Rh2ZnB in Cmcm, #63 by optPBE-vdW → near-Fermi-level density of states (DOS, window half-width ≈ 0.2 eV) 0.351 states/eV per atom
Pt5Ag6 in C2/m, #12 by EAM (force field) → B0 171 GPa
MnB2TiO6 in R-3, #148, aluminum on the boron site, 12.5% Al doping by hybrid DFT (HSE06) → a-axis length 4.730 Å, lattice constant c 15.03 Å, average bond length at the dopant site (3 nearest neighbors) 1.796 Å, change in average atomic volume 1.555 %
TaW2SnS8 in P3m1, neutral Ta-on-W antisite (site 2 of 2), 36-atom cell by rVV10 → near-Fermi-level density of states (DOS, window half-width ≈ 0.4 eV) 0.321 states/eV per atom
YMn2Ga4 in I4/mmm, #139, (101) facet, 8.0 Å thick layer by DFT (r2SCAN) → ⟨dNN⟩ 2.630 Å, distance between the top and bottom atomic planes of the slab 6.711 Å, shortest interatomic contact 2.467 Å
Pt5Pd3 in P4/mmm, #123, (110) facet, 3.9 Å thick layer by DFT (PBEsol) → γ_surf 2.2 J/m^2
YTi2Al4 in I4/mmm, #139, neutral nitrogen in an interstitial position, 28 atoms per supercell by MGGAC → near-Fermi-level density of states (DOS, window half-width ≈ 0.4 eV) 0.672 states/eV per atom
HfPdCuGa in F-43m, #216 by DFT (r2SCAN) → a-axis length 6.272 Å, crystallographic density Dx 11.26 g/cm³, ⟨dNN⟩ 2.716 Å, shortest interatomic contact 2.716 Å
Mo3VS6Se2 in Pm, #6 by rev-vdW-DF2 → near-Fermi-level density of states (DOS, window half-width ≈ 0.4 eV) 0.333 states/eV per atom
GaAlS2Se in Cm, #8, cadmium on the aluminum site, 1 of 6 replaced by DFT (r2SCAN) → total spin magnetic moment of the cell 0.997 Bohr magnetons, maximum local spin moment 0.426 Bohr magnetons
Ag2HgSe2 in C2/m, #12, neutral interstitial mercury, 35 atoms per supercell by DFT (LDA) → theoretical widest DOS gap near the Fermi level EF 0.204 eV, theoretical HOMO-LUMO gap 0.204 eV
ordered Sn0.5Si0.5O2 in Cmmm, #65 by PBEsol+D3(BJ) (remark: doubtful: it includes the strain energy of another functional's geometry) → heat of formation -2.3 eV per atom
Ir3Co2 in R-3m, #166, (10-11) facet, 4.6 Å thick layer by DFT (r2SCAN) → vacuum work function 5.0 eV
SnZrBr6 in R-3, #148 by hybrid DFT (HSE06) → heat of formation -1.3 eV per atom
CoPt in P4/nmm, #129 by DFT (r2SCAN) → near-Fermi-level density of states (DOS, window half-width ≈ 0.2 eV) 0.894 states/eV per atom, ⟨vF⟩ 3.966 10⁵ m/s, spin polarization ratio near the Fermi energy -65.78 %, maximum local spin moment 2.070 Bohr magnetons; vs experiment: CoPt (P4/mmm): ordered moment 1.7 μB (powder, for Co, neutron diffraction)
Pb3O4 in P42/mbc, Rh substituting for Pb (6-fold site), 1 in 12 by DFT (PBEsol) → total spin magnetic moment of the cell 1 Bohr magnetons, maximum local spin moment 0.460 Bohr magnetons
Hf2Ta2NbC5 in I4/mmm by SevenNet-l3i5 (machine-learned potential) → volume per atom 12 Å^3/atom
MgCu2In2S5 in Cm, (010) surface, 3.9 Å film by HLE16 → EA 4.9 eV
Sc3Pt3CuGe2 in P-62m, #189 by HISS → theoretical VBM–CBM gap 0.0 eV
TaIr7 in Fm-3m, neutral H interstitial, 32-atom cell by DFT (r2SCAN) → maximum displacement of a host atom from its unrelaxed position 0.031 Å
TaRu3Al2 in P4/mmm, #123, hafnium on the tantalum site, 1 of 4 replaced by hybrid DFT (HSE06) → near-Fermi-level density of states (DOS, window half-width ≈ 0.4 eV) 0.268 states/eV per atom
Ba2NiP in R3m, #160, lanthanum on the barium site (site 2 of 2), 1 of 14 replaced by DFT (r2SCAN) → near-Fermi-level density of states (DOS, window half-width ≈ 0.4 eV) 0.611 states/eV per atom
BaAgI3 in C2/m, #12, (001) facet, 15.2 Å thick layer by DFT (PBEsol) → γ_surf 0.2 J/m^2
ZrPtSe4 in C2/m, #12, free-standing 2D crystal, 2 ML by r2SCAN+D3(BJ) → cleavage energy 0.4 J/m^2
Sc3Te4 in C2/m, #12, (110) facet, 7.8 Å thick layer by DFT (r2SCAN) → γ_surf 0.6 J/m^2
VMo2C2 in R-3m, (11-20) surface, 8.9 Å film by r2SCAN+SOC (remark: doubtful: it includes the strain energy of another functional's geometry) → γ_surf 3.0 J/m^2
AlHfNbO6 in P4_2nm, #102 by DFT (PBEsol) (remark: without LO-TO splitting) → highest-frequency Γ mode without LO–TO splitting 816 cm-1
Pb3SSeTe in C2/m, #12, (100) facet, 6.5 Å thick layer by MS-B86bl (remark: doubtful: the gap is so narrow that the bands may be crossed or inverted) → theoretical VBM–CBM gap 0.1 eV
ordered In0.75Ga0.25As in Pm, #6, sulfur on the arsenic site (site 4 of 4), 1 of 16 replaced by DFT (r2SCAN) → a-axis length 6.930 Å, unit-cell edge length b 4.250 Å, lattice constant c 7.361 Å, average bond length at the dopant site (4 nearest neighbors) 2.621 Å, change in average atomic volume 0.407 %
chalcopyrite CdSnAs2, ruthenium on the cadmium site, 1 of 8 replaced by MS-PBEl → theoretical HOMO-LUMO gap 0.000 eV
Mn3Ga4 in R-3m, (10-11) surface, 7.1 Å film by HISS → total magnetic moment per atom 1.7 Bohr magnetons per atom
Mo2Si in I4/mcm, #140, neutral molybdenum vacancy, silicon-rich, 24 atoms/cell by DFT (PBEsol) → ΔEf 1.8 eV